{"formula": "marcasite FeS2", "sg": "Pnnm", "case": "+1.6% uniaxial strain along [001]", "xc": "LDA", "remark": "without LO-TO splitting", "highest Γ-point phonon frequency [cm-1]": 491, "observed": "unstrained FeS2 (Pnnm): highest zone-centre phonon 455 cm⁻¹ (Raman scattering)"}
{"formula": "TiTaMn4", "sg": "C2/m", "xc": "PBE", "magnetic moment [Bohr magnetons per atom]": 0.0}
{"formula": "Co₄Pt₃Pd", "sg": "No. 47", "xc": "PBEsol", "largest Co–ligand distance in the first coordination shell [Å]": 2.663}
{"formula": "h-boron nitride", "case": "+3% uniaxial strain along [1-100]", "xc": "GW (G0W0 from PBE)", "computed bandgap energy [eV]": 5.0, "observed": "unstrained BN (hexagonal, P63/mmc): band gap 6.4 eV (approximate)"}
{"formula": "InGa₂AlO₆", "sg": "No. 146", "case": "-3% biaxial strain in the (0001) plane", "xc": "PBEsol", "perpendicular strain ε⊥ along the (0001) normal [%]": 2.403}
{"formula": "Pd₂AuAg", "sg": "No. 12", "xc": "PW91", "density of states at the Fermi energy [states/eV per atom]": 0.570, "average electron speed at the Fermi level [10⁵ m/s]": 5.294}
{"formula": "ZrVSi₂", "sg": "No. 65", "xc": "PBEsol", "density of states at the Fermi energy [states/eV per atom]": 0.537, "average electron speed at the Fermi level [10⁵ m/s]": 3.856}
{"formula": "GaAl₂Sb₃", "sg": "No. 156", "xc": "revPBE+D3(BJ)", "reciprocal of the direction-averaged inverse hole effective mass [mₑ]": 0.134}
{"formula": "4H-carborundum", "case": "+2.4% biaxial strain in the (0001) plane, other dimensions held", "xc": "non-SCC DFTB (tight binding)", "lowest optical phonon frequency at Γ (imaginary shown as negative) [cm-1]": 187.8}
{"formula": "NiW", "sg": "No. 25", "xc": "LDA", "cell volume per atom [Å³/atom]": 13}
{"formula": "MnFeCoNi₉", "sg": "No. 38", "xc": "LDA", "remark": "doubtful: it includes the strain energy of another functional's geometry", "heat of formation [eV per atom]": 0.0}
{"formula": "NaLi3Fe4O8", "sg": "P-1", "xc": "PBE+U", "highest spin magnetic moment among all atomic sites [μ_B]": 4.270}
{"formula": "InGaPAs", "sg": "No. 160", "case": "+0.75% biaxial strain in the (0001) plane", "xc": "PET-MAD-S 1.6 (machine-learned potential)", "lowest optical phonon frequency at Γ (imaginary shown as negative) [cm-1]": 60.54}
{"formula": "Bi₅SbTe₉", "case": "isolated sheet, -0.5% biaxial strain in its plane", "xc": "LDA", "electron affinity [eV]": 4.6}
{"formula": "La₄N₂Se₃", "sg": "No. 58", "xc": "MACE-MPA-0+D3(BJ) (machine-learned potential)", "remark": "doubtful: it relaxed to a cell whose proportions differ from the given one's by over 8%", "heat of formation [eV per atom]": -1.9}
{"formula": "InGa₂AlSb₄", "sg": "No. 25", "xc": "optB88-vdW", "computed bandgap energy [eV]": 0.0}